According to revPBE, Zr4Hf4C3N5 in Cm, No. 8 has a density of states N(E) averaged over approximately EF ± 0.4 eV of 0.260 states/eV per atom.
According to DFT (PBE), ZnPdMn2 in P4/mmm, No. 123 has a density of states N(E) averaged over approximately EF ± 0.4 eV of 0.774 states/eV per atom and a maximum local spin moment of 3.532 Bohr magnetons.
According to DFT (PBE), Y3Pt2Ga9 in Immm (+1% biaxial strain in the (100) plane) has a density of states N(E) averaged over approximately EF ± 0.4 eV of 0.339 states/eV per atom, a strain energy per atom of 1.736 meV/atom and an average in-plane normal stress (+ tensile, − compressive) of 1.620 GPa.
At the DFT (r2SCAN) level, Mn5V5Si6 in P31m, No. 157 (on the lattice of Nb5Mn5Si6) (remark: doubtful) shows a density of states N(E) averaged over approximately EF ± 0.4 eV of 0.493 states/eV per atom, an electron spin polarization in an energy window around EF of 1.63 % and a maximum local spin moment of 3.537 Bohr magnetons.
According to DFT (PBE), LiVF4 in I41md (+3.6% biaxial strain in the (100) plane) (remark: doubtful) has a density of states N(E) averaged over approximately EF ± 0.4 eV of 0.496 states/eV per atom and an electron spin polarization in an energy window around EF of 100 %.
According to DFT (PBE), L10 NiPt in P4/mmm (spins ferromagnetic) has a density of states N(E) averaged over approximately EF ± 0.4 eV of 1.452 states/eV per atom, an electron spin polarization in an energy window around EF of -46.04 % and a maximum local spin moment of 0.794 Bohr magnetons. In experiments on Ni0.5Pt0.5 (alloy, Fm-3m), the ordered moment is 0.28 μB (for Ni, magnetic diffuse neutron scattering).
According to DFT (r2SCAN), Ti3TaCo12 in R-3m has a density of states N(E) averaged over approximately EF ± 0.4 eV of 0.966 states/eV per atom.
At the WC level, Ni9Pt2Pd in P4/mmm, No. 123 shows a density of states N(E) averaged over approximately EF ± 0.4 eV of 1.545 states/eV per atom, an electron spin polarization in an energy window around EF of -56.85 % and a maximum local spin moment of 0.755 Bohr magnetons.
According to revPBE, TaHfSi2 in Pmm2, No. 25 (at 2.5 GPa) has a density of states N(E) averaged over approximately EF ± 0.4 eV of 0.456 states/eV per atom.
At the DFT (r2SCAN) level, indium metal in R-3m, No. 166 shows a density of states N(E) averaged over approximately EF ± 0.4 eV of 0.382 states/eV per atom.
At the DFT (PBE) level, HgCo5O6 in P3m1 (at 8 GPa) shows a density of states N(E) averaged over approximately EF ± 0.4 eV of 0.961 states/eV per atom, an electron spin polarization in an energy window around EF of -29.18 % and a maximum local spin moment of 2.233 Bohr magnetons.
According to rev-vdW-DF2, W3NbS8 in Cm, No. 8 (-2% uniaxial strain along [010]) has a density of states N(E) averaged over approximately EF ± 0.4 eV of 0.326 states/eV per atom, a strain energy per atom of 5.207 meV/atom and a uniaxial stress (+ tensile, − compressive) of -4.532 GPa.